Calculations on Zr3Si3N8 [P-6] ((0001)-plane biaxial strain: -1.6%) with PBE yield a lattice constant a of 8.264 Å, a lattice constant c of 3.200 Å, a density of 4.124 g/cm³, a mean distance to the nearest neighbour of 1.836 Å, a shortest distance from Zr to its first shell of neighbours of 2.005 Å and a longest distance from Zr to its first shell of neighbours of 2.116 Å.
Calculations on GeBiInTe4 [I-4m2] (at 2 GPa) with PBE yield a lattice constant a of 6.099 Å, a lattice constant c of 11.87 Å, a density of 6.821 g/cm³ and a mean distance to the nearest neighbour of 2.925 Å.
With r2SCAN, we obtain for WMoAgAl5 [P4/mmm] a lattice constant a of 3.850 Å, a lattice constant c of 8.263 Å, a density of 7.085 g/cm³, a mean distance to the nearest neighbour of 2.722 Å, a shortest distance from Mo to its first shell of neighbours of 2.722 Å and a longest distance from Mo to its first shell of neighbours of 2.864 Å.
Calculations on Ni4GeSi [P-6m2] with PBE yield a lattice constant a of 3.971 Å, a lattice constant c of 5.050 Å, a density of 8.079 g/cm³ and a mean distance to the nearest neighbour of 2.354 Å.
Calculations on MnFeAs2O6 [Cm] with PBE yield a lattice constant a of 5.853 Å, a lattice constant b of 5.559 Å, a lattice constant c of 8.248 Å, a density of 4.434 g/cm³, a mean distance to the nearest neighbour of 1.861 Å and a β of the conventional cell of 95.47 °.
Calculations on NiHg4 [Im-3m] with r2SCAN yield a lattice constant a of 6.098 Å, a density of 12.61 g/cm³, a mean distance to the nearest neighbour of 2.641 Å, a shortest distance from Ni to its first shell of neighbours of 2.641 Å and a longest distance from Ni to its first shell of neighbours of 2.641 Å. In experiments on it, a = 6.01 Å (cI10).
With PBEsol, we obtain for In2Ga3AsN4 [P1] (+1.6% uniaxial strain along [001]) a lattice constant a of 4.948 Å, a lattice constant b of 5.911 Å, a lattice constant c of 6.078 Å, a density of 6.374 g/cm³, a mean distance to the nearest neighbour of 2.053 Å and a shortest distance from As to its first shell of neighbours of 2.375 Å.
Calculations on K3TeF [Pm-3m] with PBEsol yield a lattice constant a of 5.222 Å, a density of 3.077 g/cm³, a mean distance to the nearest neighbour of 2.827 Å, a shortest distance from F to its first shell of neighbours of 2.611 Å and a longest distance from F to its first shell of neighbours of 2.611 Å. Experiment gives K3TeF (Pm-3m) a = 5.255 Å (powder X-ray diffraction).
Calculations on Au2PbP2 [Cmcm] ((001)-plane biaxial strain: -1.5%) with PBEsol yield a lattice constant a of 3.183 Å, a lattice constant b of 11.22 Å, a lattice constant c of 11.31 Å, a density of 10.91 g/cm³, a mean distance to the nearest neighbour of 2.374 Å and a shortest distance from Pb to its first shell of neighbours of 2.856 Å. As measured, Au2PbP2 (Cmcm) has a = 3.236, b = 11.371, c = 11.218 Å (X-ray diffraction, on the paper's own axes).
With PBEsol, we obtain for HgZn2SeTe2 [P3m1] a lattice constant a of 4.292 Å, a lattice constant c of 10.59 Å, a density of 6.543 g/cm³, a mean distance to the nearest neighbour of 2.578 Å, a shortest distance from Te to its first shell of neighbours of 2.623 Å and a longest distance from Te to its first shell of neighbours of 2.763 Å.
Calculations on m-Ni4B3 ((100)-plane biaxial strain: +1%) with PBE yield a lattice constant a of 6.325 Å, a lattice constant b of 4.944 Å, a lattice constant c of 7.926 Å, a density of 7.318 g/cm³, a mean distance to the nearest neighbour of 1.998 Å and a shortest distance from B to its first shell of neighbours of 1.876 Å. Experimentally, Ni4B3 (C2/c) has a = 6.428, b = 4.88, c = 7.819 Å (crystal structure refinement, on the paper's own axes). Experimentally, unstrained Ni4B3 (monoclinic, C2/c) has a density of 7.43 g/cm³ (theoretical density from lattice).
Calculations on In4Te2SeS [Pm] with PBE+D3(BJ) yield a lattice constant a of 7.129 Å, a lattice constant b of 4.158 Å, a lattice constant c of 8.924 Å, a density of 5.431 g/cm³, a mean distance to the nearest neighbour of 2.670 Å and a β of the conventional cell of 107.4 °.
With LDA, we obtain for RePt9 [P-6m2] (under 6 GPa) a lattice constant a of 2.713 Å, a lattice constant c of 22.64 Å, a density of 22.35 g/cm³, a mean distance to the nearest neighbour of 2.691 Å, a shortest distance from Pt to its first shell of neighbours of 2.639 Å and a longest distance from Pt to its first shell of neighbours of 2.790 Å.
With PBEsol, we obtain for WMoN2 [P63/mmc] (uniaxial strain ∥ [1-100]: +1%) a lattice constant a of 2.848 Å, a lattice constant c of 11.39 Å, a density of 12.86 g/cm³, a mean distance to the nearest neighbour of 2.157 Å, a shortest distance from W to its first shell of neighbours of 2.195 Å and a longest distance from W to its first shell of neighbours of 2.197 Å.
With PBE, we obtain for gallium(III) phosphide (GaP) [R-3m] a lattice constant a of 3.882 Å, a lattice constant c of 19.30 Å, a density of 3.983 g/cm³ and a mean distance to the nearest neighbour of 2.311 Å. Experiment gives GaP (F-43m) a density of 4.1297 g/cm³ (single crystal, 300 K).
Calculations on CuTaS3 [Pnma] ((001)-plane biaxial strain: +1.5%) with r2SCAN yield a lattice constant a of 9.695 Å, a lattice constant b of 3.566 Å, a lattice constant c of 11.74 Å, a density of 5.574 g/cm³, a mean distance to the nearest neighbour of 2.278 Å and a shortest distance from S to its first shell of neighbours of 2.268 Å. In the lab, CuTaS3 (Pnma) shows a = 9.49, b = 3.53, c = 11.82 Å (diffraction, on the paper's own axes).
With PBE+U, we obtain for Sr3CoMnO6 [R-3c] a lattice constant a of 9.618 Å and a lattice constant c of 10.87 Å.
Calculations on TiTaNb5Ru7 [Amm2] (uniaxial strain ∥ [100]: -1%) with PBE yield a lattice constant a of 3.048 Å, a lattice constant b of 4.472 Å, a lattice constant c of 32.41 Å, a density of 10.53 g/cm³, a mean distance to the nearest neighbour of 2.657 Å and a shortest distance from Ru to its first shell of neighbours of 2.560 Å.
With PBEsol, we obtain for elemental silver (Ag) [Fm-3m] (under 2 GPa) a lattice constant a of 4.031 Å, a density of 10.94 g/cm³, a mean distance to the nearest neighbour of 2.850 Å, a shortest distance from Ag to its first shell of neighbours of 2.850 Å, a longest distance from Ag to its first shell of neighbours of 2.850 Å and a change in volume of -1.592 %. As measured, Ag (Fm-3m) at ambient pressure has a = 4.08 Å (photographic X-ray diffraction). As measured, Ag (cubic close-packed, Fm-3m) at ambient pressure has a density of 10.5 g/cm³.
Calculations on YSc2N3 [P4/mmm] with PBEsol yield a lattice constant a of 3.267 Å, a lattice constant c of 13.79 Å, a density of 4.986 g/cm³, a mean distance to the nearest neighbour of 2.246 Å, a shortest distance from Sc to its first shell of neighbours of 2.178 Å and a longest distance from Sc to its first shell of neighbours of 2.371 Å.
Calculations on Sc2InGaO6 [R3] with PBEsol yield a lattice constant a of 5.263 Å, a lattice constant c of 14.16 Å, a density of 5.435 g/cm³, a mean distance to the nearest neighbour of 2.014 Å, a shortest distance from O to its first shell of neighbours of 1.958 Å and a longest distance from O to its first shell of neighbours of 2.266 Å.
With r2SCAN+D3(BJ), we obtain for AlB3N2P2 [P3m1] (+2.4% biaxial strain in the (0001) plane) a lattice constant a of 2.666 Å, a lattice constant c of 14.75 Å, a density of 2.731 g/cm³, a mean distance to the nearest neighbour of 1.861 Å, a shortest distance from P to its first shell of neighbours of 2.012 Å and a longest distance from P to its first shell of neighbours of 2.038 Å.
With PBE, we obtain for RbLaTi2O6 [P4/mmm] a lattice constant a of 3.968 Å, a lattice constant c of 7.899 Å, a density of 5.556 g/cm³ and a mean distance to the nearest neighbour of 2.130 Å.
Calculations on EuAuHg2In3 [Pmmn] with PBE+U yield a lattice constant a of 4.857 Å, a lattice constant b of 7.723 Å and a lattice constant c of 9.711 Å.